formula & symmetry & theory & bulk elastic modulus [GPa] & experiment \\
\hline
tetragonal Mo5Si3 & I4/mcm & r2SCAN & 256 & bulk modulus 242 GPa (single crystal, average of single-crystal elastic constants) \\
Zn(BF$_{4}$)F & C2/c & r2SCAN & 33 & - \\
Ti$_{6}$ON & P$\bar{3}$1c & r2SCAN & 165 & - \\
double perovskite RuNiLa$_{2}$O$_{6}$ & - & r2SCAN+U & 167 & - \\
NiCu2Zn5 & P4/mmm & r2SCAN+rVV10 & 140 & - \\
Ta8Ru & I4/mmm & r2SCAN & 216 & - \\
Li2MgF4 & P4122 & r2SCAN & 66 & - \\
Sc$_{3}$AsTe$_{2}$ & C2/m & r2SCAN+rVV10 & 75 & - \\